First-principles data

crystal	space group	case	functional	remark	result	measured
Hf2TiC3	I4/mmm	(110) facet, 9.1 Å thick	rev-vdW-DF2	-	D(E) averaged from about 0.2 eV below to about 0.2 eV above EF 0.167 states/eV per atom	-
MnCr2O4	Fd-3m	-	PBE	-	a-axis length 8.462 angstrom	a = 8.437 Å (cubic spinel, 298 K)
ordered Cd0.375Mg0.375Zn0.25S0.625Se0.375	Cm	-	PBE	-	formation enthalpy -0.92 eV per atom	-
TiVFe2	P4/mmm	(110) facet, 4.1 Å thick	PBEsol	doubtful	net spin moment 0.08 μ_B/atom	-
In2Ga2Se3Te	P3m1	Pb substituting for In (site 1 of 2), 1 in 8	HSE06	doubtful: the step to a band edge, which was taken from another method's bands, may not hold here	computed occupied-unoccupied gap 0.000 eV	-
ordered K0.5Li0.5Ag3Se2	Cm	-	PBEsol	doubtful: the cell and its end members may not have kept one structure	mixing enthalpy with respect to C2/m KAg3Se2 and C2/m LiAg3Se2 23.89 meV per atom	-
1T-SnSSe	-	-	LDA	-	computed bandgap energy 0.58 eV	SnSSe (alloy, P-3m1): band gap = 1.59 eV (nanostructure, diffuse reflectance)
Al4BSbAs4	Imm2	-	PBEsol	-	theoretical density 4.091 g/cm^3; mean NN distance 2.333 angstrom; a-axis length 3.940 angstrom; unit cell dimension b 19.71 angstrom; unit-cell edge length c 5.647 angstrom; ⟨dNN⟩ for Sb 2.346 angstrom	-
RbAlO2	Pna21	-	LDA	-	computed minimum direct band gap 3.522 eV	-
IrCu	P-6m2	(11-20) facet, 4.0 Å thick	PBEsol	-	mean NN distance 2.466 angstrom; slab thickness between the outermost nuclei 2.453 angstrom; shortest interatomic contact 2.428 angstrom	-
Cs5AgSe3	P31m	neutral Se vacancy, 27-atom supercell, referenced to the pure elements	PBE	-	defect formation energy 2.49 eV	-
AlGa2B3N6	Cm	(010) facet, 8.6 Å thick	r²SCAN	doubtful: the cells may differ in a second way, such as a distortion that only some of them made, so their differences needn't come from the stated change	electron affinity χ 2.96 eV	-